CaAgInSe3 in Cm, monoclinic
functional: DFT-PBEsol
cell volume per atom: 30 A^3/atom

CsInTe2 in I-4m2, tetragonal
functional: DFT (r2SCAN)
cell volume per atom: 41 A^3/atom
lab value: CsInTe2 (C2/c): volume = 42.56 Å³/atom (293 K, diffraction)

CdY2Ag in P4/mmm, +1.2% biaxial strain in the (001) plane
functional: HISS
cell volume per atom: 26 A^3/atom

HfMoZn4 in F-43m, cubic
functional: DFT-PBEsol
cell volume per atom: 14 A^3/atom